{"compound": "Rb2SiI6", "space_group": "Fm-3m", "method": "HSE06", "calculated E_g [eV]": 0.67}
{"compound": "CsCuVF6 (cesium copper vanadium fluoride)", "space_group": "C2/c", "method": "r2SCAN+U", "maximum altermagnetic splitting ΔE_max [eV]": 0.31, "mean altermagnetic spin-splitting energy ⟨ΔE⟩ [eV]": 0.042, "energy of the lowest non-altermagnetic order relative to the lowest altermagnetic order [meV per magnetic atom]": 3.4}
{"compound": "BaSeS2", "space_group": "P-421m", "method": "PBE", "calculated density [g/cc]": 4.44, "decomposition energy ΔE_d (compound minus competing phases) [meV atom⁻¹]": 7, "cohesive energy E_c [eV atom⁻¹]": 3.74}
{"compound": "Ho2(BF4)3F3", "space_group": "C2", "method": "HSE06", "volume [Å^3/atom]": 14.3}
{"compound": "Ca3BN3", "space_group": "P4/mmm", "method": "DD-RSH-CAM", "calculated E_g [eV]": 1.76}
{"compound": "NaAsSe2", "space_group": "Cc", "method": "rev-vdW-DF2", "net spin moment [μB/atom]": 0.00}
{"compound": "LiNiF4", "space_group": "P21/c", "system": "element: Li", "method": "r²SCAN", "energy above hull after full Li removal [meV atom⁻¹]": 27}
{"compound": "rutile germanium dioxide", "space_group": "P4_2/mnm", "method": "r²SCAN", "volume [Å^3/atom]": 9.3, "experiment": "volume = 9.22 Å³/atom (diffraction)"}
{"compound": "Rb2SiF6 (rubidium hexafluorosilicate)", "space_group": "Fm-3m", "method": "r2SCAN+rVV10", "B_0 [GPa]": 25}
{"compound": "SiB2O5", "space_group": "Cc", "method": "r²SCAN", "formation energy from the elements [eV atom⁻¹]": -2.64}
{"compound": "Mo2O4F", "space_group": "C2/c", "method": "r2SCAN+U", "volume [Å^3/atom]": 15.8}
{"compound": "AsTeI", "space_group": "C2/m", "method": "r2SCAN+rVV10", "calculated density [g/cc]": 5.71, "decomposition energy ΔE_d (compound minus competing phases) [meV atom⁻¹]": -32, "cohesive energy E_c [eV atom⁻¹]": 2.46}